GeSiN2O in P21, (001) surface, 9.6 Å film by HSE06 => calculated Eg^dir 4.427 eV
Hg3Zn3Se3Te2S in P31m by HSE06 => calculated max. energy gap near EF 0.953 eV, calculated ε(lowest unoccupied) − ε(highest occupied) 0.953 eV
nickel diarsenide (NiAs2) in Fm-3m, (111) slab, 13.4 Å thick film by PBEsol => mean density of states in a window of roughly ±0.2 eV centred on EF 0.459 states/eV per atom
Ru3Ga in I4/mmm, (100) surface, 7.4 Å film by rev-vdW-DF2 => mean density of states in a window of roughly ±0.2 eV centred on EF 1.425 states/eV per atom
Cd5SeTe4 in Cm, Zn substituting for Cd (site 1 of 5), 1 in 15 by PBEsol => unit-cell parameter a 7.830 Å, b lattice parameter 4.521 Å, lattice constant c 18.63 Å, average of the 4 shortest interatomic distances from the doping site 2.582 Å, per-atom volume change ΔV/V0 -1.293 %
ordered Ba0.25Sr1.75ZnS3 in Pm by PET-MAD-S 1.6+D3(BJ) (machine-learned potential) => volume 23.6 Å3/atom
ZnSb2O4 in P42/mbc, B substituting for Zn, 1 in 4 by PBE => energy of substitution 0.16 eV
Hf2Zr2C3N in R-3m, neutral Hf-on-Zr antisite, 32-atom cell, from the pure elements by PBEsol => formation energy E_f -0.12 eV
MgYAg in P31m by PBEsol => mean density of states in a window of roughly ±0.4 eV centred on EF 0.852 states/eV per atom
Ti8C5 in R-3m, neutral interstitial O atom, 26-atom simulation cell by PBEsol => mean density of states in a window of roughly ±0.4 eV centred on EF 0.447 states/eV per atom
ScZnInO4(11-20) in R3m, 8.5 Å thick film by PBEsol => γ_surf 1.12 J/m^2
AgCuIn4 in I422, neutral Ag vacancy, 24-atom cell, from the pure elements by PET-OMAD-S (machine-learned potential) => formation energy E_f 0.38 eV
Al2SeS in P-6m2 by HSEsol => calculated max. energy gap near EF 1.812 eV, calculated ε(lowest unoccupied) − ε(highest occupied) 1.812 eV
In5AlN6 in P3m1, C incorporated on the N sublattice (site 1 of 6), sublattice concentration 1/18 by PBEsol => energy of substitution 3.14 eV
TaVC(11-20) in P3m1, 4.5 Å thick film by PBEsol => mean density of states in a window of roughly ±0.2 eV centred on EF 0.926 states/eV per atom
Al3NO3 in R-3m, neutral Al vacancy (next to 1 N and 3 O), 28-atom cell, μi = μi(pure element) by PBEsol => formation energy E_f 10.51 eV
BaSrHgAs2(11-20) in P3m1, 6.9 Å thick film by PBEsol => electron affinity (EA) 2.99 eV
NiFe in R-3m by WC => mean density of states in a window of roughly ±0.2 eV centred on EF 0.922 states/eV per atom, Fermi velocity averaged over the Fermi surface 3.488 10⁵ m/s, degree of spin polarisation around EF -42.75 %, largest local magnetic moment (spin contribution) 2.420 Bohr magnetons; vs measured: NiFe (alloy, Fm-3m): ordered moment = 2.6 μB (for Fe, neutron diffuse scattering)
Ba2ZrSnP2Cl2, sheet by HSE06 (remark: doubtful) => E_vac − E_VBM 3.81 eV
lanthanum oxide (La2O3) in P6/mmm, neutral La vacancy, +2% biaxial strain in the (0001) plane, 30-atom supercell by PBE+D3(BJ) (remark: doubtful: the moment doesn't fit the electron count, so bands are partly filled on this k-mesh) => calculated max. energy gap near EF 2.590 eV, calculated ε(lowest unoccupied) − ε(highest occupied) 0.000 eV; vs measured: undoped La2O3 (P-3m1): band gap = 5.7 eV
hafnium oxide (HfO2) in Pca21, (100) slab, 10.5 Å thick film by r2SCAN => electron affinity (EA) 2.77 eV; vs measured: HfO2 (phase not stated): electron affinity = 2.5 eV
ordered Mg0.75Zn0.25O in P2/m, Al incorporated on the Zn sublattice, sublattice concentration 1/4 by SevenNet-0 (machine-learned potential) => energy of substitution -1.30 eV
ordered Si0.5Ge0.25Sn0.25(11-20) in P3m1, 4.1 Å thick hydrogen-passivated film by PBEsol => electron affinity (EA) 3.03 eV
beta′-MgAg by PBEsol => unit-cell parameter a 3.283 Å, mass density 6.205 g/cm³, mean nearest-neighbour (NN) spacing 2.843 Å, mean interatomic distance between silver and its 8 nearest neighbouring atoms 2.843 Å; vs measured: a = 3.28 Å (diffraction), density = 6.042 g/cm³ (single crystal, 298 K)
zirconium disulfide (ZrS2) in P21/c, (001) slab, 12.4 Å thick film by PBEsol => mean nearest-neighbour (NN) spacing 2.475 Å, slab thickness between the outermost nuclei 11.73 Å, closest atom–atom distance 2.352 Å
SnGe3O8 in P2 by GW (G0W0 from PBE) => calculated band gap 3.36 eV
Ti2Te2P in R-3m by PBE+D3(BJ) => calculated band gap 0.00 eV; vs measured: band gap = 0 eV (rhombohedral tetradymite type, metallic, no gap)
ordered PbZr0.5Ti0.5O3 in Pmm2 by PBEsol0 => calculated band gap 4.36 eV
ordered LiCl0.5Br0.5(11-20) in P3m1, 16.0 Å thick film by PBEsol => E_vac − E_VBM 7.17 eV
CoNi2Cu3(110) in Pmmm, 6.2 Å thick film by MACE-MPA-0 (machine-learned potential) => γ_surf 1.63 J/m^2
3R-molybdenum diselenide, P incorporated on the Se sublattice (site 1 of 2), (0001)-oriented, in-plane biaxial strain of -0.75%, 1 of 24 sites doped by PET-OMat-S+D3(BJ) (machine-learned potential) => energy of substitution 0.91 eV
AuLi3 in Fm-3m by PW91 => mean density of states in a window of roughly ±0.4 eV centred on EF 0.332 states/eV per atom